Calculations on AgGaSeS (I212121) (-3% biaxial strain in the (001) plane) with WC yield a calculated bandgap of 0.7 eV. Experiment gives AgGaSeS (alloy, I-42d) a band gap of 2.33 eV (nanostructure, UV-vis absorption edge extrapolation). With GGA-PBEsol, we obtain for TiGe (P63/mmc) a DOS near E_F (about ±0.2 eV) of 0.273 states/eV per atom and an average Fermi velocity of 3.147 10⁵ m/s. With GGA-PBE, we obtain for CoVSi4 (R-3m) a DOS near E_F (about ±0.4 eV) of 0.457 states/eV per atom. With GGA-PBE, we obtain for pyrochlore AgTaO3 (-2.4% biaxial strain in the (110) plane) an energy relative to the unstrained structure of 11.92 meV atom⁻¹ and an average of the two in-plane principal stresses (tension taken as positive) of -5.423 GPa. With GGA-PBEsol, we obtain for ScAl2N3 (P3m1) an E_f of -1.5 eV atom⁻¹. Calculations on Cu2ZrWO6 (R-3) with GGA-PBEsol yield a density of 7.403 g/cm^3, a nearest-neighbor distance averaged over all atoms of 1.961 Å, an a-axis length of 5.196 Å, a c lattice constant of 14.34 Å and a mean first-shell distance at the Cu site of 2.255 Å. Calculations on ordered Zr0.2Ti0.8N (R-3m) with PET-OMat-S (machine-learned potential) yield a V/N of 10 Å3/atom. Calculations on NbRe3 (Cmmm) with WC yield a DOS near E_F (about ±0.2 eV) of 0.975 states/eV per atom and an average Fermi velocity of 5.192 10⁵ m/s. Calculations on MgZnSe2 (P3m1) (+1% uniaxial strain along [1-100], other dimensions held) with HSE06+SOC yield a calculated minimum direct band gap of 2.441 eV. With GGA-PBE, we obtain for Mg12NdFe12Ag4 (R3m) an a-axis length of 13.95 Å and a c lattice constant of 8.591 Å. Calculations on LaY3O6 (R3) (+2.4% biaxial strain in the (0001) plane, other dimensions held) with GGA-PBEsol (remark: doubtful) yield a hole effective mass (harmonic mean over directions) of 1.964 m₀. With GGA-PBE, we obtain for W3Zr2N5 (R-3m) a density of 12.19 g/cm^3, a nearest-neighbor distance averaged over all atoms of 2.191 Å, an a-axis length of 3.168 Å, a c lattice constant of 37.81 Å and an average W-site bond length (6 nearest neighbors) of 2.197 Å. Calculations on PbSbAsO6 (P312) (+2.4% biaxial strain in the (0001) plane) with HSE06 yield a calculated bandgap of 2.7 eV. With GGA-PBEsol, we obtain for CdZn3S2Te2 (Cmm2) a V/N of 25 Å3/atom. With LDA, we obtain for ordered TiNiGe0.5Si0.5 (P21/m) (+0.5% biaxial strain in the (010) plane) (remark: doubtful: the average over energy may be far from the value at the Fermi level itself, and can even change the other way) a DOS near E_F (about ±0.4 eV) of 0.502 states/eV per atom. Calculations on ordered Sc0.5Al0.5N (P4/mmm) (on the lattice of ScGaN2) with PET-OMAD-S (machine-learned potential) yield a polycrystalline shear modulus in the Voigt-Reuss-Hill approximation of 150.8 GPa, a Young's modulus (Voigt–Reuss–Hill average) of 355.6 GPa, an elastic stiffness c11 of 429.7 GPa, an elastic stiffness c12 of 15.14 GPa, an elastic stiffness c13 of 115.3 GPa and an elastic stiffness c33 of 312.5 GPa. Calculations on Li3SbS4 (I-43m) with rSCAN yield an E_f of -0.9 eV atom⁻¹. With LAK, we obtain for ordered Ga0.5Al0.5N (P3m1) a V/N of 11 Å3/atom. Calculations on TiAl (P-6m2) with PET-OMat-S (machine-learned potential) yield a V/N of 17 Å3/atom. With SevenNet-0 (machine-learned potential), we obtain for Ba2TiPbO6 (P4/mmm) a polycrystalline shear modulus in the Voigt-Reuss-Hill approximation of 75.74 GPa, a Young's modulus (Voigt–Reuss–Hill average) of 187.2 GPa, an elastic stiffness c11 of 218.0 GPa, an elastic stiffness c12 of 65.17 GPa, an elastic stiffness c13 of 66.48 GPa and an elastic stiffness c33 of 232.4 GPa. Calculations on NiAs-type CrSb with GGA-PBEsol (remark: without LO-TO splitting) yield a highest phonon wavenumber at q = 0 (without LO–TO splitting) of 279 cm-1. Calculations on Ga2AlP3 (Cc) (+2.25% uniaxial strain along [001], other dimensions held) with GGA-PBEsol yield an energy relative to the unstrained structure of 4.830 meV atom⁻¹ and a uniaxial tensile stress (negative in compression) of 3.495 GPa. Calculations on t-HfO2 (-1.5% uniaxial strain along [001]) with LDA yield a calculated minimum direct band gap of 4.417 eV. Experiment gives unstrained HfO2 (phase not stated) a smallest direct gap of 5.9 eV. With GGA-PBEsol, we obtain for Ag (at 12 GPa) an a-axis length of 3.946 Å, a density of 11.66 g/cm^3, a nearest-neighbor distance averaged over all atoms of 2.790 Å, a minimum distance from Ag to its nearest neighbors of 2.790 Å, a maximum distance from Ag to its first-shell neighbors of 2.790 Å and a volumetric change of -7.705 %. In the lab, Ag (Fm-3m) at ambient pressure shows a density of 10490 kg/m³ (>99% pure). In the lab, Ag (fcc, Fm-3m) shows a = 4.09 Å (in calcined multiphase oxide composite powder, XRD Rietveld refinement). Calculations on Na2MnGeS4 (I-42m) (-2.4% biaxial strain in the (110) plane) with GGA-PBEsol yield a V/N of 19 Å3/atom. Calculations on HfZrO4 (Pban) with SevenNet-0 (machine-learned potential) yield a V/N of 12 Å3/atom. With MACE-MPA-0 (machine-learned potential), we obtain for Mg14CuMnO16 (P4/mmm) (-0.8% biaxial strain in the (001) plane) an energy relative to the unstrained structure of 1.018 meV atom⁻¹ and an average of the two in-plane principal stresses (tension taken as positive) of -2.160 GPa. Calculations on a 2D sheet of ordered W0.25Mo0.75O3 (-2% biaxial strain in its plane) with r²SCAN yield a hole effective mass (harmonic mean over directions) of 1.140 m₀ and an average in-plane stress (tensile positive) of -4.660 N/m. Calculations on PbSiSb2 (R3m) with PBE+D3(BJ) yield an a-axis length of 4.142 Å, a c lattice constant of 27.94 Å, a density of 5.746 g/cm^3 and a nearest-neighbor distance averaged over all atoms of 2.681 Å. With MACE-MPA-0 (machine-learned potential), we obtain for Li4HgGeO4 (C2/m) a V/N of 11 Å3/atom. With HSE06@PBE, we obtain for SnSiS2Se2 (C2) (+4.5% biaxial strain in the (001) plane, other dimensions held) a calculated bandgap of 2.7 eV. Calculations on wurtzite HgS (P63mc) with PET-OMat-S (machine-learned potential) yield an elastic stiffness c44 of 14.01 GPa, a polycrystalline Poisson's ratio ν (Hill average) of 0.356, a polycrystalline longitudinal sound velocity of 3.163 km/s, a shear sound speed (polycrystalline) of 1.496 km/s and a Debye temperature (elastic) of 167.0 K. When HgS (cinnabar, P3121) is measured, the longitudinal speed of sound is 2.4 km/s and the transverse speed of sound is 1.27 km/s. When HgS (phase not stated) is measured, the Debye temperature is 152 K (calorimetric, extrapolated to 0 K).